With r²SCAN, we obtain for Mn6Al11Tl (Amm2) (middle pair) (remark: not the ground state) a lattice parameter a of 7.580 angstrom, a b lattice parameter of 11.32 angstrom, a length of lattice vector c of 12.26 angstrom and a shortest Tl···Tl pair distance d_min of 3.744 angstrom.

With r²SCAN, we obtain for Ag1 Cl3 Cs1 (I4/mmm) a lattice parameter a of 7.248 angstrom and a length of lattice vector c of 10.63 angstrom. Experiment gives it a = 7.222, c = 10.824 Å (diffraction).

With r²SCAN, we obtain for Co4 Ni1 Si9 W1 (R3m) a lattice parameter a of 3.786 angstrom and a length of lattice vector c of 46.89 angstrom.

With r²SCAN, we obtain for Mg5Pt6Ni (Immm) a lattice parameter a of 4.095 angstrom, a b lattice parameter of 7.140 angstrom and a length of lattice vector c of 12.29 angstrom.

With r²SCAN, we obtain for I3 Sb1 Zn3 (Pm) a lattice parameter a of 7.213 angstrom, a b lattice parameter of 4.402 angstrom and a length of lattice vector c of 7.560 angstrom.

With r²SCAN, we obtain for a substitutional In impurity at the Zn site (In(Zn)) in LiNbO3-type ZnTiO3 (R3c) (sublattice concentration 1/8) a lattice parameter a of 5.113 angstrom, a length of lattice vector c of 13.79 angstrom, a doped-site bond distance d_avg, averaged over the 6 nearest neighbours of 2.168 angstrom and a relative change in volume per atom of 1.421 %.

With r²SCAN, we obtain for a substitutional In impurity at the Hf site (In(Hf)) in Hf1 S4 Sn1 (Imma) (sublattice concentration 1/4) a lattice parameter a of 7.364 angstrom, a b lattice parameter of 7.271 angstrom, a length of lattice vector c of 10.57 angstrom, a doped-site bond distance d_avg, averaged over the 6 nearest neighbours of 2.629 angstrom and a relative change in volume per atom of 0.467 %.

Calculations on a substitutional Mn impurity at the Cu site (Mn(Cu)) in orthorhombic Cu2GeSe3 (Imm2) (sublattice concentration 1/10) with r²SCAN yield a lattice parameter a of 4.081 angstrom, a b lattice parameter of 11.74 angstrom, a length of lattice vector c of 5.499 angstrom, a doped-site bond distance d_avg, averaged over the 4 nearest neighbours of 2.523 angstrom and a relative change in volume per atom of 1.781 %.

Calculations on a substitutional Ge impurity at the Al site (Ge(Al)) in Al2 O9 Sr3 Ta1 (P-3m1) (sublattice concentration 1/6) with r²SCAN yield a lattice parameter a of 5.459 angstrom, a length of lattice vector c of 6.716 angstrom, a doped-site bond distance d_avg, averaged over the 6 nearest neighbours of 1.896 angstrom and a relative change in volume per atom of 0.062 %.

Calculations on PtNi5Ga2 (I4/mmm) with PBEsol yield a lattice parameter a of 5.098 angstrom and a length of lattice vector c of 7.225 angstrom.

With r²SCAN, we obtain for S substituting for I (site 1 of 2) in Ba4PbSeI2 (P2/m) (1 in 8) a lattice parameter a of 8.614 angstrom, a b lattice parameter of 4.900 angstrom, a length of lattice vector c of 8.744 angstrom, a doped-site bond distance d_avg, averaged over the 6 nearest neighbours of 3.400 angstrom and a relative change in volume per atom of -1.955 %.

Calculations on a substitutional Li impurity at the Ga site (Li(Ga)) in Ga2 S2 Te1 (I41md) (sublattice concentration 1/12) with r²SCAN yield a lattice parameter a of 7.230 angstrom, a length of lattice vector c of 10.23 angstrom, a doped-site bond distance d_avg, averaged over the 4 nearest neighbours of 2.493 angstrom and a relative change in volume per atom of 2.614 %.

Calculations on Sb4 Se1 Te5 (P2/m) with r2SCAN+D3(BJ) yield a lattice parameter a of 7.327 angstrom, a b lattice parameter of 4.234 angstrom, a length of lattice vector c of 10.54 angstrom, a mass density of 6.278 g/cm³, an average nearest-neighbor distance of 2.997 angstrom and a β angle of the conventional unit cell of 103.2 °.

Calculations on a substitutional Al impurity at the Mn site (Al(Mn)) (site 2 of 2) in Bi2 Mn1 S4 (P-1) (sublattice concentration 1/4) with r²SCAN (remark: not the ground state) yield a lattice parameter a of 3.958 angstrom, a b lattice parameter of 6.577 angstrom, a length of lattice vector c of 13.68 angstrom, a doped-site bond distance d_avg, averaged over the 6 nearest neighbours of 2.482 angstrom and a relative change in volume per atom of -0.117 %.

With r²SCAN, we obtain for Fe substituting for Ag in AgAlO2 (P63/mmc) (1 in 8) a lattice parameter a of 2.876 angstrom, a length of lattice vector c of 12.18 angstrom, a doped-site bond distance d_avg, averaged over the 2 nearest neighbours of 1.949 angstrom and a relative change in volume per atom of -0.930 %.

Calculations on a substitutional Pt impurity at the Mo site (Pt(Mo)) (site 1 of 2) in alpha-NiMoO4 (sublattice concentration 1/4) with r²SCAN yield a lattice parameter a of 9.472 angstrom, a b lattice parameter of 8.683 angstrom, a length of lattice vector c of 7.721 angstrom, a doped-site bond distance d_avg, averaged over the 4 nearest neighbours of 1.932 angstrom and a relative change in volume per atom of -0.692 %.

With PBEsol, we obtain for B4 Gd1 (P4/mbm) a lattice parameter a of 7.091 angstrom and a length of lattice vector c of 4.012 angstrom. In the lab, it shows a = 7.12, c = 4.05 Å (tetragonal, UB4 type, X-ray diffraction).

With HSE06, we obtain for Al7P4As3 (P1) a lattice parameter a of 5.560 angstrom, a b lattice parameter of 6.812 angstrom and a length of lattice vector c of 8.783 angstrom.

Calculations on a substitutional As impurity at the N site (As(N)) (site 2 of 3) in Ba2 N3 V1 (Cmce) (sublattice concentration 1/12) with r²SCAN yield a lattice parameter a of 5.929 angstrom, a b lattice parameter of 11.89 angstrom, a length of lattice vector c of 13.40 angstrom, an average distance from the dopant site to its nearest neighbor of 2.350 angstrom and a relative change in volume per atom of 6.712 %.

With PBEsol, we obtain for a substitutional In impurity at the Sn site (In(Sn)) in Mn1 O4 Sn1 Zn1 (Imma) (sublattice concentration 1/4) a lattice parameter a of 5.945 angstrom, a b lattice parameter of 6.257 angstrom, a length of lattice vector c of 8.901 angstrom, a doped-site bond distance d_avg, averaged over the 6 nearest neighbours of 2.172 angstrom and a relative change in volume per atom of -0.906 %.

Calculations on YCuSi (P4/nmm) with r²SCAN yield a lattice parameter a of 4.089 angstrom and a length of lattice vector c of 6.582 angstrom.

Calculations on TiCuAl (P-6m2) with r²SCAN yield a lattice parameter a of 4.186 angstrom and a length of lattice vector c of 2.895 angstrom.

With PBEsol, we obtain for Ir substituting for Co (next to 9 Co and 3 Ni) in Co4Pd2Ni (R3m) (25% Ir) a lattice parameter a of 2.618 angstrom, a length of lattice vector c of 43.81 angstrom, a doped-site bond distance d_avg, averaged over the 12 nearest neighbours of 2.605 angstrom and a relative change in volume per atom of 4.886 %.

Calculations on a substitutional Ge impurity at the In site (Ge(In)) in In1 Ru2 Ta1 (P4/mmm) (sublattice concentration 1/8) with r²SCAN yield a lattice parameter a of 3.186 angstrom, a length of lattice vector c of 6.270 angstrom, a doped-site bond distance d_avg, averaged over the 14 nearest neighbours of 2.915 angstrom and a relative change in volume per atom of -1.070 %.